Computed values

* CuInCs$_4$As$_2$ in C2/m: PET-OMAD-S (machine-learned potential) K$_0$ 17 GPa
* TlAs2 in P6/mmm: MACE-MPA-0 (machine-learned potential) E$_f$ 0.27 eV/atom
* AlGa$_2$P$_3$ in Cm, (010)-plane biaxial strain: -1%: r²SCAN (remark: doubtful) conduction-band effective mass 0.30 m_0
* Rb2AgHoF6 in P4/mmm: r²SCAN (remark: doubtful: it includes the strain energy of another functional's geometry) E$_f$ -3.15 eV/atom
* Al$_3$PtTi$_2$ in P6$_3$/mmc, +3% (0001) biaxial strain, out-of-plane dimension fixed: r²SCAN (remark: doubtful) net magnetization 0.48 μB/atom
* KIn6 in Pm-3m: N12 wavenumber of the lowest-lying optical phonon at the Brillouin zone centre (negative if imaginary) -34.81 cm^-1
* Sc3VRu4 in R-3m: r²SCAN E$_f$ -0.56 eV/atom
* Mg2Al2MnS6 in C2/m: BEEF-vdW (remark: doubtful) hole conductivity effective mass (directional harmonic mean) 1.512 m_0
* cubic NO2 in Im-3: CAM-B3LYP computed E$_g$ (direct) 7.592 eV
* TaNbCo3Al3 in P4mm, +2% biaxial strain in the (001) plane: r²SCAN volume 13.9 Å^3/atom
* ScCuS$_2$ in P$\bar{4}$m2: r²SCAN threshold energy for strong absorption (10 per micrometer) 2.234 eV, reflectance (589 nm) 33.78 %, real refractive index (589 nm) 3.772, 589 nm extinction coefficient 0.115, real refractive index (193 nm) 1.765, 193 nm extinction coefficient 1.562
* GaNi$_3$Co$_4$ in I4/mmm: GGA-PBEsol average DOS within approximately ±0.2 eV of the Fermi level 1.182 states/eV per atom, spin polarisation near the Fermi level -64.71 %, maximum local spin moment 1.461 Bohr magnetons, orbital moment m$_{orb}$ of the most strongly magnetic element 0.080 Bohr magnetons
* spinel Ni$_3$Se$_4$, (001)-plane biaxial strain: +1.5%: WC average DOS within approximately ±0.4 eV of the Fermi level 0.661 states/eV per atom
* Co$_3$Ru$_2$Si$_{10}$ in R$\bar{3}$m, at p = 5 GPa: r²SCAN cell parameter a 3.720 Å, unit-cell parameter c 49.16 Å, density 5.579 g cm⁻³, mean distance to the closest neighbouring atom 2.273 Å, shortest bond length from Co to its first coordination sphere 2.221 Å, longest center-to-vertex distance in the Co coordination polyhedron 2.306 Å
* Hg$_2$Cd$_2$Te$_3$S in P1, ε_[001] = -2%, uniaxial: Stillinger-Weber (force field) E$_{strained}$ − E$_{unstrained}$ 1.590 meV per atom, uniaxial normal stress (compression negative) -0.798 GPa
* CuRu$_2$Nb in P4/mmm: PET-OMat-S (machine-learned potential) K$_0$ 217 GPa
* SnHfTe4 in No. 164, P = 2 GPa: DFT-LDA average DOS within approximately ±0.4 eV of the Fermi level 0.404 states/eV per atom
* Mg$_2$Cd$_5$Te$_7$ in R3m, ε_[0001] = -0.8%, uniaxial: r²SCAN ⟨ε$_⊥$⟩ 0.224 %
* BiY in Pm$\bar{3}$m, same cell size and shape as ScBi: SCAN computed band gap E$_g$ 0.00 eV; vs measured: unstrained BiY (Fm-3m): band gap = 0 eV (metallic, no gap)
* W5Mn in Cmmm: HSE average DOS within approximately ±0.2 eV of the Fermi level 0.440 states/eV per atom, spin polarisation near the Fermi level 12.13 %, maximum local spin moment 3.634 Bohr magnetons
* Cu$_2$AgSbSe$_4$ in I$\bar{4}$2m: SG4 average DOS within approximately ±0.2 eV of the Fermi level 0.191 states/eV per atom
* MnCs$_2$F$_4$ in I4/mmm: r²SCAN K$_0$ 38 GPa
* CdAuY$_2$ in Fm$\bar{3}$m: BLYP volume 25.3 Å^3/atom
* WMoO6 in Cmmm: PBE0@PBE computed E$_g$ (direct) 2.455 eV